Computed values

SnBiSbTe4, sheet, +3% uniaxial strain in its plane, at right angles to a shortest lattice vector by HSE06@PBE => ionisation energy 5.25 eV
tetragonal LaFeSi (space group P4/nmm), +1% uniaxial strain along [110] by PBEsol => D(E) averaged from about 0.2 eV below to about 0.2 eV above EF 0.883 states/eV per atom, energy difference ΔE with respect to the unstrained lattice 1.154 meV per atom, uniaxial normal stress (compression negative) 1.959 GPa
face-centered cubic iridium by PBEsol => D(E) averaged from about 0.2 eV below to about 0.2 eV above EF 0.917 states/eV per atom, Fermi-surface average of vF 7.899 10⁵ m/s, Hill-averaged shear modulus GH 243.9 GPa, modulus of elasticity (Hill average) 604.2 GPa, elastic modulus C11 643.3 GPa, elastic modulus C12 256.1 GPa [observed: shear modulus 209.9 GPa, Young's modulus 520 GPa (polycrystal, annealed), C11 600 GPa (single crystal, 294 K), C12 242 GPa (single crystal, 300 K)]
rhombohedral Li2TaNbO6 (space group R3), at 4 GPa by PBEsol0 => computed energy band gap 5.82 eV